orthorhombic ordered W0.5Mo0.5Pt (Cmmm, #65) by RPA@r2SCAN => ΔE_f -0.26 eV per atom
tetragonal Zr2TiPt intermetallic (P4/mmm, #123) by r2SCAN+rVV10 (remark: doubtful: it includes the strain energy of another functional's geometry) => ΔE_f -0.56 eV per atom
orthorhombic SrZnGa2Sn intermetallic (Imm2, #44) by DFT (PBEsol) => ΔE_f -0.39 eV per atom
monoclinic ordered Ta0.5Nb0.5Si2 (Cm, #8) by rev-vdW-DF2 (remark: doubtful: it includes the strain energy of another functional's geometry) => ΔE_f -0.08 eV per atom
tetragonal Cl4CsGeRb (I4mm, #107) by DFT-LDA => ΔE_f -1.72 eV per atom
orthorhombic Al5N2P3 (Imm2, #44) by PET-OMat-S (machine-learned potential) => ΔE_f -0.76 eV per atom
LaZrAu2Ge2 (P-3m1) by DFT-LDA (remark: doubtful: it includes the strain energy of another functional's geometry) => ΔE_f -0.74 eV per atom
orthorhombic ordered SnSe0.8Te0.2 (Immm, #71) by r2SCAN meta-GGA => ΔE_f -0.37 eV per atom
hexagonal Sc3Cu2Sn3 intermetallic (P-62m, #189) by PET-OMat-S (machine-learned potential) => ΔE_f -0.48 eV per atom
rhombohedral palladium platinum bromide PdPtBr6 (R-3, #148) by r2SCAN meta-GGA (remark: doubtful: a missing or small moment may come from starting with too little spin, or none) => ΔE_f -0.41 eV per atom
rhombohedral lithium barium strontium phosphide Li3BaSr2P3 (R32, #155) by PET-OMat-S+D3(BJ) (machine-learned potential) => ΔE_f -0.95 eV per atom
cubic platinum zinc gallium germanide Pt4ZnGa3Ge4 (P-43m, #215) by r2SCAN meta-GGA => ΔE_f -0.47 eV per atom
Sr2Ca4TeSe4S (C2) by r2SCAN meta-GGA => ΔE_f -2.27 eV per atom
tetragonal cesium sodium mercury sulfide CsNaHgS2 (I-4m2, #119) by vdW-DF-C09 => ΔE_f -1.09 eV per atom
tetragonal AuCs5OSSe (P4mm, #99) by WC (remark: doubtful: it includes the strain energy of another functional's geometry) => ΔE_f -0.99 eV per atom
cubic Ba2CdO6Se (Fm-3m, #225) by PBEsol+D3(BJ) => ΔE_f -1.88 eV per atom
orthorhombic AlLiO6Si2 (C222, #21) by SCAN+rVV10 (remark: doubtful: it includes the strain energy of another functional's geometry) => ΔE_f -3.13 eV per atom; vs expt.: AlLiO6Si2 (α-spodumene, C2/c): formation enthalpy -3053.5 kJ/mol (298.15 K)
ZnGa2Te2Se2 (C2) by N12 => ΔE_f -0.47 eV per atom
tetragonal Fe4Pd6ZnAg intermetallic (I4/mmm, #139) by AM05 (remark: doubtful: it includes the strain energy of another functional's geometry) => ΔE_f -0.12 eV per atom
tetragonal erbium lutetium vanadium oxide ErLuV2O8 (I-4, #82) by DFT (PBEsol) => ΔE_f -2.98 eV per atom
monoclinic ClF7Mg4 (Pm, #6) by PET-MAD-S 1.6 (machine-learned potential) => ΔE_f -3.51 eV per atom
monoclinic BiSbSe2Te (Cm, #8) by r2SCAN+D3(BJ) => ΔE_f -0.28 eV per atom
trigonal ordered ZnS0.75Te0.25 (P3m1, #156) by PET-OMAD-S (machine-learned potential) => ΔE_f -0.67 eV per atom
rhombohedral calcium zirconium phosphide CaZrP2 (R-3m, #166) by GAM => ΔE_f -0.74 eV per atom
Ti3Te4 (R-3m) by vdW-DF-C09 (remark: doubtful: it includes the strain energy of another functional's geometry) => ΔE_f -0.50 eV per atom
tetragonal Au2GeSiSr2 (P4mm, #99) by DFT (PBEsol) => ΔE_f -0.52 eV per atom
AgZr3 (P-6m2) by HSE06 hybrid DFT => ΔE_f 0.10 eV per atom
rhombohedral vanadium aluminum carbide V2AlC (R3m, #160) by r2SCAN meta-GGA => ΔE_f -0.61 eV per atom; vs expt.: V2AlC (P63/mmc): formation enthalpy -188.3 kJ/mol (298 K, from measured equilibrium temperature)
hexagonal vanadium gold copper carbide V4AuCuC2 (P-6m2, #187) by r2SCAN meta-GGA => ΔE_f -0.38 eV per atom
rhombohedral Ga2In2P3Sb (R3m, #160) by AM05 (remark: doubtful: it includes the strain energy of another functional's geometry) => ΔE_f -0.20 eV per atom
Be2Cd3Se5 (R3m) by DFT (PBEsol) => ΔE_f -0.55 eV per atom
monoclinic AsGa2N (Cm, #8) by r2SCAN+rVV10 => ΔE_f -0.37 eV per atom